Computed values

compound & symmetry & functional & net moment [μB per atom] & experimental value \\
\hline
orthorhombic CoIrNi$_{14}$ & Amm2, no. 38 & r2SCAN meta-GGA & 0.8 & - \\
Rb3MnF5 & I4/mcm & r²SCAN+U & 0.0 & - \\
YFe4B4 & P42/n & r2SCAN meta-GGA & 0.0 & - \\
orthorhombic Ni$_3$Pt$_5$ & Cmmm, no. 65 & r2SCAN meta-GGA & 0.6 & - \\
Hf9Re4Fe & P63/mmc & r2SCAN meta-GGA & 0.0 & - \\
tetragonal MnNiSi$_2$Zr & I$\bar{4}$m2, no. 119 & r2SCAN meta-GGA & 0.0 & - \\
triclinic C$_{10}$H$_{15}$CuN$_3$O$_4$ & P$\bar{1}$, no. 2 & r²SCAN+rVV10 & 0.0 & - \\
Na3Y3PuSe8 & R-3m & r²SCAN+rVV10 & 0.0 & - \\
cubic MnRh$_2$S$_4$ & Fd$\bar{3}$m, no. 227 & r2SCAN meta-GGA & 0.0 & - \\
monoclinic CoCu$_2$F$_9$Rb$_3$ & Cm, no. 8 & r²SCAN+U & 0.1 & - \\
FeAm4OS6 & P63mc & r2SCAN meta-GGA & 1.7 & - \\
monoclinic Cl$_6$MnNa$_3$ & P2$_1$/c, no. 14 & r²SCAN+U & 0.4 & - \\
CoNi3 & I4/mmm & r2SCAN meta-GGA & 1.0 & CoNi3 (alloy, Fm-3m): saturation moment per atom 0.9625 μB (magnetic induction) \\
monoclinic Cl$_6$OsTl$_2$ & C2/m, no. 12 & r²SCAN+rVV10 & 0.0 & - \\
tetragonal AgF$_6$Fr$_2$ & I4/mmm, no. 139 & r2SCAN meta-GGA & 0.0 & - \\
monoclinic O$_4$PaTi & P2/c, no. 13 & r2SCAN meta-GGA & 0.0 & - \\